r²SCAN gives monoclinic NdCu2O4 (C2/c, #15) a bulk modulus of 167 GPa. r²SCAN predicts that chalcopyrite silver aluminum selenide (I-42d, #122) has a bulk modulus of 59 GPa. r²SCAN predicts that triclinic SrLa12Sn2TcO24 (P1, #1) has a bulk modulus of 108 GPa. r²SCAN predicts that cubic NaTcO3 (Pn-3, #201) has a bulk modulus of 91 GPa. r²SCAN predicts that TaW3Ir4Pt4 (Amm2) has a bulk modulus of 326 GPa. r²SCAN gives Si41C39 (Cm) a bulk modulus of 221 GPa. r2SCAN+U predicts that SrMnO3 (Pm-3m) has a bulk modulus of 189 GPa. When SrMnO3 (6-layer polytype, P63/mmc) is measured, the bulk modulus is 143.7 GPa (powder, synchrotron XRD in diamond anvil cell). r²SCAN gives monoclinic ordered Ge2.5Si0.5As2 (C2/m, #12) a bulk modulus of 25 GPa. r2SCAN+rVV10 gives CdIn2GeAs4 (I-42m) a bulk modulus of 62 GPa. r²SCAN gives tetragonal TiCuSi (P4/nmm, #129) a bulk modulus of 159 GPa. r²SCAN predicts that rhombohedral NaCaLa4Pt6As6 (R-3, #148) has a bulk modulus of 99 GPa. r2SCAN+rVV10 gives orthorhombic Al3PS3 (Pmn21, #31) a bulk modulus of 48 GPa. r²SCAN gives tetragonal Ti4WGe5Sb5 (P4/n, #85) a bulk modulus of 116 GPa. r2SCAN+rVV10 gives rhombohedral Bi4Sb3Br21 (R3, #146) a bulk modulus of 15 GPa. r2SCAN+rVV10 predicts that Ag2HgSiTe2Se2 (C2) has a bulk modulus of 35 GPa. r²SCAN predicts that triclinic LiSr4Pt6AlF36 (P1, #1) has a bulk modulus of 21 GPa.